- Cs$_4$Cl$_3$Br [#221], Se substitutional on Br, 1 in 4: r²SCAN+D4 substitution energy 3.3 eV
- β-Cu$_2$V$_2$O$_7$ [#15]: HSEsol (remark: not the ground state) largest spin moment on one atom 0.762 μB; vs lab value: Cu2V2O7 (Fdd2): ordered moment 0.93 μB (for Cu, neutron diffraction)
- Be4Hg2Zn2Te5Se3 [Cm]: DFT (r2SCAN) volume 25 Å³ per atom
- HRhS$_2$ [#31]: TM electron effective mass 0.34 electron masses
- Sc$_4$In$_4$Te$_7$Se [#160]: hybrid DFT (HSE06) calculated band gap 0.3 eV
- alpha-Si$_3$N$_4$, Ag substitutional on Si (site 1 of 2), 1 in 24: hybrid DFT (HSE06) calculated widest gap near the Fermi level 3.710 eV, calculated gap between filled and empty levels 1.305 eV, net spin moment of the cell 1 μB, largest spin moment on one atom 0.330 μB; vs lab value: undoped Si3N4 (P31c): optical gap 5.6 eV (powder, diffuse reflectance edge)
- InMnVF$_6$ [#149], (11$\bar{2}$0) slab, 5.5 Å film: DFT-PBEsol electron affinity 3.2 eV
- SrIrCuZn [R3m], (11-20) surface, 10.7 Å film: hybrid DFT (HSE06) density of states within about 0.2 eV of the Fermi level 0.310 states/eV per atom